Computed values

Rb2Li2ThO4 (C2/m) | rMS-RPBEl | mean electron effective mass: 0.49 m_e
Ta6O (C2/m), at 10 GPa | BEEF-vdW | volume: 15.9 Å³/atom
Cs2PbCl6 (P-3m1) | r2SCAN meta-GGA | volume: 32.4 Å³/atom; vs experiment: Cs2PbCl6 (Fm-3m): volume = 31.57 Å³/atom (diffraction)
Pt6CdAg3 (Pm), (010) biaxial strain, ε_∥ = +2.25%, ε_⊥ = 0 | DFT (PBEsol) | lowest optical phonon at the zone centre (negative if imaginary): 31.14 cm⁻¹
GaN, strained +3% in shear between [0001] and [1-100] | DFT (PBEsol) | lowest optical phonon at the zone centre (negative if imaginary): 137.6 cm⁻¹ | mean lattice thermal conductivity at 300 K: 212.3 W/(m K) | lattice thermal conductivity across the c axis at 300 K: 214.7 W/(m K) | lattice thermal conductivity along the c axis at 300 K: 207.5 W/(m K) | mean lattice thermal conductivity at 300 K with a single isotope of each element: 288.4 W/(m K); vs experiment: GaN (P63mc): thermal conductivity = 2 W/(cm K) (single crystal, 1e+18 carriers per cm³, in the basal plane, 298 K, n-type, laser flash); unstrained GaN (P63mc): thermal conductivity = 200 W/(m K) (along c); unstrained GaN (wurtzite, P63mc): thermal conductivity = 200 W/(m K)
LaBr2Cl (Cmcm) | HISS | calculated band gap: 5.13 eV
Ti4IrAu (P4/mmm) | DFT (PBEsol) | phonon-limited resistivity at 300 K: 42.6 μΩ cm
CaCrMnP2 (I-4m2), -1.5% equibiaxial strain in (100) | HSE06 hybrid DFT | volume: 17.2 Å³/atom